DFT results

orthorhombic AuAg8In2Sb [No. 38] (-1.6% biaxial strain in the (001) plane) was studied in DFT (PBE), where its lattice parameter a equals 4.119 Å, its lattice constant b equals 6.057 Å, its c-axis length equals 18.55 Å, its mass density equals 10.13 g/cc, its average nearest-neighbor distance equals 2.944 Å and its minimum first-shell coordination distance d_min of Sb equals 3.010 Å. Within DFT (r2SCAN), CsCu2I3 [Cmcm] is found to have a lattice parameter a of 11.43 Å, a lattice constant b of 13.91 Å, a c-axis length of 5.516 Å, a mass density of 4.854 g/cc, an average nearest-neighbor distance of 2.826 Å and a minimum first-shell coordination distance d_min of Cs of 3.859 Å. In the lab, it shows a = 10.548, b = 13.172, c = 6.097 Å (diffraction, on the paper's own axes) and a density of 5.01 g/cm³ (single crystal). monoclinic ordered Cd0.5Hg0.5Se0.25Te0.75 [No. 8] was studied in DFT (PBE), where its lattice parameter a equals 17.12 Å, its lattice constant b equals 4.623 Å, its c-axis length equals 7.998 Å, its mass density equals 6.457 g/cc, its average nearest-neighbor distance equals 2.791 Å and its β angle of the conventional unit cell equals 117.9 degrees. Within DFT (PBEsol), cubic Li2AuBi [No. 216] (at 7.5 GPa) is found to have a lattice parameter a of 6.461 Å, a mass density of 10.34 g/cc, an average nearest-neighbor distance of 2.798 Å, a minimum first-shell coordination distance d_min of Bi of 2.798 Å, a distance from Bi to its farthest first-shell neighbor of 2.798 Å and a volume change of -9.908 %. Measurements on Li2AuBi (fcc, 16 atoms per cell, F-43m) at ambient pressure find a = 6.65 Å (sample contained a second phase, X-ray diffraction). Within PBE+D3(BJ), hexagonal WReS4 [No. 187] is found to have a lattice parameter a of 3.146 Å, a c-axis length of 12.00 Å, a mass density of 8.042 g/cc and an average nearest-neighbor distance of 2.403 Å. Within r²SCAN+D3(BJ), NbMo2WSe8 [Pmm2] (+0.75% biaxial strain in the (010) plane) is found to have a lattice parameter a of 3.367 Å, a lattice constant b of 12.85 Å, a c-axis length of 5.835 Å, a mass density of 7.240 g/cc, an average nearest-neighbor distance of 2.540 Å and a minimum first-shell coordination distance d_min of Mo of 2.535 Å. Within rev-vdW-DF2, RuPtP2F2 [P3m1] (at 1.5 GPa) is found to have a lattice parameter a of 3.408 Å, a c-axis length of 9.553 Å, a mass density of 6.843 g/cc, an average nearest-neighbor distance of 2.283 Å and a mean Ru-site bond distance (CN = 6) of 2.268 Å. Within DFT (LDA), monoclinic IrPt2NiSi4 [No. 6] (+3% biaxial strain in the (100) plane) is found to have a lattice parameter a of 5.230 Å, a lattice constant b of 3.589 Å, a c-axis length of 6.061 Å, a mass density of 10.99 g/cc, an average nearest-neighbor distance of 2.381 Å and a minimum first-shell coordination distance d_min of Ni of 2.372 Å. In2SbBi [P4mm] was studied in PBE+D3(BJ), where its lattice parameter a equals 4.892 Å, its c-axis length equals 14.27 Å, its mass density equals 8.174 g/cc, its average nearest-neighbor distance equals 3.068 Å, its minimum first-shell coordination distance d_min of Sb equals 3.030 Å and its distance from Sb to its farthest first-shell neighbor equals 3.050 Å. hexagonal ThSi [No. 194] (-1.5% uniaxial strain along [0001]) was studied in DFT (PBEsol), where its lattice parameter a equals 5.040 Å, its c-axis length equals 5.856 Å, its mass density equals 6.705 g/cc, its average nearest-neighbor distance equals 2.910 Å, its minimum first-shell coordination distance d_min of Th equals 2.910 Å and its distance from Th to its farthest first-shell neighbor equals 2.928 Å. When unstrained ThSi (orthorhombic, Pnma) is measured, the density is 9.03 g/cm³ (theoretical density). GeSi2 [C2/m] (+3% uniaxial strain along [100]) was studied in DFT (PBE), where its lattice parameter a equals 15.05 Å, its lattice constant b equals 3.907 Å, its c-axis length equals 9.299 Å, its mass density equals 3.256 g/cc, its average nearest-neighbor distance equals 2.397 Å and its minimum first-shell coordination distance d_min of Si equals 2.357 Å. In2TeSe [P4/mmm] (at 6 GPa) was studied in DFT (r2SCAN), where its lattice parameter a equals 3.593 Å, its c-axis length equals 7.322 Å, its mass density equals 7.663 g/cc, its average nearest-neighbor distance equals 3.098 Å, its minimum first-shell coordination distance d_min of In equals 3.063 Å and its distance from In to its farthest first-shell neighbor equals 3.593 Å. HgSbSe2 [R-3m] was studied in DFT (PBE), where its lattice parameter a equals 4.185 Å, its c-axis length equals 21.01 Å, its mass density equals 7.506 g/cc and its average nearest-neighbor distance equals 2.953 Å. Within DFT (PBEsol), trigonal In2GaAs3 [No. 156] is found to have a lattice parameter a of 4.205 Å, a c-axis length of 10.33 Å, a mass density of 5.503 g/cc, an average nearest-neighbor distance of 2.542 Å, a minimum first-shell coordination distance d_min of In of 2.602 Å and a distance from In to its farthest first-shell neighbor of 2.637 Å. Within DFT (PBE), a sheet of Pt3Te2 is found to have a lattice parameter a of 3.589 Å, an average nearest-neighbor distance of 2.658 Å, a geometric thickness (center to center of the outermost atoms) of 5.181 Å, a minimum first-shell coordination distance d_min of Te of 2.590 Å and a distance from Te to its farthest first-shell neighbor of 2.760 Å. orthorhombic ordered Sn0.5Ge0.5Te [No. 31] (-1.5% biaxial strain in the (010) plane) was studied in rVV10, where its lattice parameter a equals 4.331 Å, its lattice constant b equals 12.33 Å, its c-axis length equals 4.682 Å, its mass density equals 5.931 g/cc, its average nearest-neighbor distance equals 2.921 Å and its minimum first-shell coordination distance d_min of Te equals 2.813 Å.